Calculations on PtRb₂H₆ [P6₃mc] with r2SCAN yield a cell volume per atom of 16.3 Å^3/atom.

With r2SCAN, we obtain for PrNiSi [I41md] a cell volume per atom of 19.8 Å^3/atom.

Measurements on YCu5 (P6/mmm) find a volume of 14.76 Å³/atom (diffraction). Calculations on CaCu5-type YCu5 [P6/mmm] with r2SCAN yield a cell volume per atom of 14.5 Å^3/atom.

Calculations on IrBa [P4/nmm] with PBE yield a cell volume per atom of 31.4 Å^3/atom.

With r2SCAN+rVV10, we obtain for CaPbO₄H₄ [P2/m] a cell volume per atom of 11.4 Å^3/atom.

Calculations on GdOBr [P-6m2] with r2SCAN yield a cell volume per atom of 20.2 Å^3/atom.

With r2SCAN+rVV10, we obtain for BaKP₇ [P2₁/m] a cell volume per atom of 28.3 Å^3/atom.

Calculations on BaSbO3 [Fm-3m] with r2SCAN yield a cell volume per atom of 15.3 Å^3/atom.

With r2SCAN, we obtain for Ru₂CoDyB₂ [Cmmm] a cell volume per atom of 12.4 Å^3/atom.

Calculations on AgPdLa₂ [Amm2] with PBEsol yield a cell volume per atom of 26.0 Å^3/atom.

In experiments on GaTh (Pnma), the volume is 25.58 Å³/atom (diffraction). With PBE, we obtain for GaTh [Cmcm] a cell volume per atom of 25.8 Å^3/atom.

When FeV (Pm-3m) is measured, the volume is 12.32 Å³/atom (diffraction). Calculations on B2 FeV with r2SCAN+rVV10 yield a cell volume per atom of 12.4 Å^3/atom.

With r2SCAN, we obtain for Gd3Pt4 [R-3] a cell volume per atom of 21.0 Å^3/atom.

With r2SCAN+rVV10, we obtain for SnLa₄ [I4/m] a cell volume per atom of 32.3 Å^3/atom.

With r2SCAN, we obtain for CrSi2-type NbGe₂ a cell volume per atom of 16.2 Å^3/atom.

Calculations on Al₆Zr₂H [P4/mmm] with r2SCAN yield a cell volume per atom of 15.4 Å^3/atom.

As measured, LiInMo2O8 (C2/c) has a volume of 11.33 Å³/atom (diffraction). With r2SCAN, we obtain for LiInMo2O8 [C2/c] a cell volume per atom of 11.5 Å^3/atom.

Calculations on GdSI [Pmmn] with r2SCAN+rVV10 yield a cell volume per atom of 34.9 Å^3/atom.

Calculations on ordered Cs₀.₅Li₀.₅O [Cmme] with r2SCAN+rVV10 yield a cell volume per atom of 15.3 Å^3/atom.

With r2SCAN+rVV10, we obtain for MgCsP [P4/nmm] a cell volume per atom of 28.4 Å^3/atom.

Calculations on InCaI₃ [Cmcm] with HSE06 yield a cell volume per atom of 40.9 Å^3/atom.

Calculations on Ba2IrPt [P-3m1] with r2SCAN yield a cell volume per atom of 30.4 Å^3/atom.

Calculations on ScAgSe₂ [R-3m] with r2SCAN+rVV10 yield a cell volume per atom of 21.7 Å^3/atom.

Calculations on ordered W₀.₅Mo₀.₅O₃ [Pnma] with r2SCAN yield a cell volume per atom of 14.4 Å^3/atom.